Calculated properties

Calculations on Pt3SSe5 (P31m, no. 157) with r²SCAN (remark: doubtful: it includes the strain energy of another functional's geometry) yield a formation energy from the elements of -0.42 eV per atom.

With PET-OMAD-S (machine-learned potential), we obtain for Li3Ag3Sn2 (Pmmm, no. 47) a formation energy from the elements of -0.27 eV per atom.

Calculations on ordered SnPI0.5Br0.5 (Cm, no. 8) with PBE+D3(BJ) (remark: doubtful: it includes the strain energy of another functional's geometry) yield a formation energy from the elements of -0.18 eV per atom.

With r²SCAN, we obtain for MgCd2Zn3O6 (Cm, no. 8) (remark: doubtful: it includes the strain energy of another functional's geometry) a formation energy from the elements of -1.67 eV per atom.

Calculations on Al2CS (R3m) with LDA (remark: doubtful: it includes the strain energy of another functional's geometry) yield a formation energy from the elements of -0.51 eV per atom.

Calculations on hafnium silicate (HfSiO4) (Cmmm, no. 65) with MACE-MPA-0 (machine-learned potential) yield a formation energy from the elements of -3.10 eV per atom. Experiment gives HfSiO4 (I41/amd) a formation enthalpy of -2050 kJ/mol, or -3.542 eV/atom (powder, 298 K, drop solution calorimetry).

With PET-MAD-S 1.6 (machine-learned potential), we obtain for Hf2Zr3TaN6 (P3m1, no. 156) a formation energy from the elements of -1.84 eV per atom.

Calculations on a sheet of La2O2Bi2Se3S with r²SCAN (remark: doubtful: it includes the strain energy of another functional's geometry) yield a formation energy from the elements of -1.93 eV per atom.

With PBE, we obtain for B3 aluminum antimonide a formation energy from the elements of -0.18 eV per atom. When AlSb (F-43m) is measured, the formation enthalpy is -50.4 kJ/mol (zincblende, 298.15 K).

With MACE-MPA-0 (machine-learned potential), we obtain for ordered GeTe0.25Se0.75 (R3m, no. 160) a formation energy from the elements of -0.18 eV per atom.

Calculations on Sc3InSi4O14 (C2, no. 5) with PBEsol yield a formation energy from the elements of -3.04 eV per atom.

With PBE+rVV10L, we obtain for Ag2As2S3Se3 (Cm) (remark: doubtful: it includes the strain energy of another functional's geometry) a formation energy from the elements of 0.00 eV per atom.